| formula | symmetry | system | experiment | method | remark | result |
|---|---|---|---|---|---|---|
| TaMo$_2$C$_3$ | P-6m2 | -0.8% uniaxial deformation along [0001] | - | DFT-PBE | - | volume 10.8 Å^3/atom |
| quartz-type germania | - | - | band gap = 6.6 eV (hexagonal, quartz type) | r²SCANh | - | computed smallest direct gap 5.073 eV |
| InCu$_7$O$_4$ | P2/m | - | - | DFT-PBEsol | - | unit-cell edge length a 4.272 angstrom; lattice constant c 6.852 angstrom; density 6.316 g/cm^3; average nearest-neighbor distance 1.885 angstrom; angle between the a and c axes of the conventional cell 101.2 deg |
| HgZnS$_2$ | P3m1 | - | - | DFT-PBE | - | density 5.858 g/cm^3; average nearest-neighbor distance 2.418 angstrom; unit-cell edge length a 4.019 angstrom; lattice constant c 6.688 angstrom; S-site bond length averaged over the 4 nearest neighbours 2.482 angstrom |
| MgZnO$_2$ | Cm | +3% (001) biaxial strain | - | PET-OMat-S+D3(BJ) (machine-learned potential) | - | volume 12.3 Å^3/atom |
| alpha-titanium | P6$_3$/mmc | -0.8% (0001) biaxial strain | - | EAM (force field) | - | wavenumber of the lowest-lying optical phonon at the Brillouin zone centre (negative if imaginary) 116.7 cm-1 |
| Ge$_2$CO$_2$ | I-4m2 | +1% (001) biaxial strain | - | PBE+D3(BJ) | - | perpendicular strain ε$_⊥$ along the (001) normal -1.586 % |
| ZrNbSi2 | Pmmm | at 5 GPa | - | DFT-PBEsol | - | D(E) averaged from about 0.2 eV below to about 0.2 eV above E$_F$ 0.553 states/eV per atom |
| LiNiO$_6$Br | P312 | - | - | DFT-PBE | doubtful | Br-site bond length averaged over the 6 nearest neighbours 1.823 angstrom |
| Li2CoMn3O8 | R-3m | +3% uniaxial strain along [11-20] | - | MACE-MPA-0 (machine-learned potential) | - | volume 10.3 Å^3/atom |
| NiMo | Pm-3m | - | - | vdW-DF-cx | - | formation energy 0.27 eV per atom |
| W$_3$MoO$_{12}$ | P4mm | - | - | DFT-PBEsol | - | computed smallest direct gap 0.155 eV |
| TaPtSi | F-43m | - | - | DFT (LDA) | - | D(E) averaged from about 0.2 eV below to about 0.2 eV above E$_F$ 1.162 states/eV per atom; avg. Fermi velocity v$_F$ 2.653 10⁵ m/s |
| InAl$_2$ | P-3m1 | - | - | SCAN | - | D(E) averaged from about 0.2 eV below to about 0.2 eV above E$_F$ 0.412 states/eV per atom; avg. Fermi velocity v$_F$ 13.69 10⁵ m/s |
| antiperovskite Ca3PbO | Pm-3m | +2% uniaxial strain along [110] | - | AM05 | - | ΔE vs. the undeformed cell 3.049 meV atom⁻¹; uniaxial normal stress (compression negative) 2.153 GPa |
| Ge2STe | Pm | - | - | B3LYP | - | computed smallest direct gap 1.229 eV |
| Ga$_4$AsSb$_3$ | P-43m | - | - | PET-MAD-S 1.6 (machine-learned potential) | - | B$_0$ 52 GPa |
| GaSe | - | sheet, +1% uniaxial strain along a shortest lattice vector | - | PBE+D3 | - | ΔE vs. the undeformed cell 0.547 meV atom⁻¹; 2D uniaxial stress σ (positive in tension) 0.559 N/m |
| PtAu2 | I4/mmm | - | - | EAM (force field) | - | volume 16.4 Å^3/atom |
| SnSiO$_4$ | Cmmm | -0.75% (010) biaxial strain | - | PBE0@PBE | - | computed bandgap 4.96 eV |
| Ni$_8$Ge$_3$Si$_5$ | Pm | - | - | DFT-PBE | doubtful: it includes the strain energy of another functional's geometry | formation energy -0.41 eV per atom |
| FeC2N2S2 | C2/m | - | ordered moment = 4.95 μB (for Fe, 10 K, neutron powder diffraction) | DFT-PBEsol | - | largest on-site spin moment 3.334 Bohr magnetons |
| beta-gallium(II) sulfide | P6$_3$/mmc | - | highest zone-centre phonon = 359 cm⁻¹ (layered hexagonal, Raman spectroscopy) | r²SCAN+D4 | without LO-TO splitting | top zone-centre optical mode 366 cm-1 |
| 1T-titanium diselenide | P-3m1 | - | - | DFT-PBEsol | - | D(E) averaged from about 0.2 eV below to about 0.2 eV above E$_F$ 0.321 states/eV per atom; avg. Fermi velocity v$_F$ 4.254 10⁵ m/s |
| TaWSn$_2$S$_8$ | Pmm2 | - | - | r²SCAN+D3(BJ) | - | volume 21.3 Å^3/atom |
| indium(I) chloride | Cmcm | - | InCl (P213): volume = 29.56 Å³/atom (diffraction) | PET-OMAD-S (machine-learned potential) | - | volume 27.7 Å^3/atom |
| BAlSbAs | Pm | Pm order with 50% unlike pairs | - | PBE+D3(BJ) | - | computed bandgap 0.00 eV |
| PbSrHfNbO$_6$ | F-43m | -1% (001) biaxial strain | - | MACE-MPA-0 (machine-learned potential) | - | volume 13.9 Å^3/atom |
| beta-lutetium pyrosilicate | - | cell parameters taken from In$_2$Si$_2$O$_7$ | - | PET-OMAD-S (machine-learned potential) | - | wavenumber of the lowest-lying optical phonon at the Brillouin zone centre (negative if imaginary) 82.83 cm-1 |
| Pb$_3$S$_2$Se | P-3m1 | - | - | MACE-MPA-0 (machine-learned potential) | - | polycrystalline shear modulus in the Voigt-Reuss-Hill approximation 23.51 GPa; VRH Young's modulus 60.52 GPa; elastic stiffness coefficient c$_{11}$ 76.81 GPa; elastic stiffness coefficient c$_{12}$ 27.73 GPa; elastic stiffness coefficient c$_{13}$ 37.38 GPa; elastic stiffness coefficient c$_{33}$ 68.31 GPa |
| Fe5B2Ge | I4/mcm | - | - | DFT-PBE | - | formation energy -0.23 eV per atom |
| galena (PbS) | Fm-3m | - | band gap = 0.41 eV (direct) | DFT-HSE06 | - | computed bandgap 0.95 eV |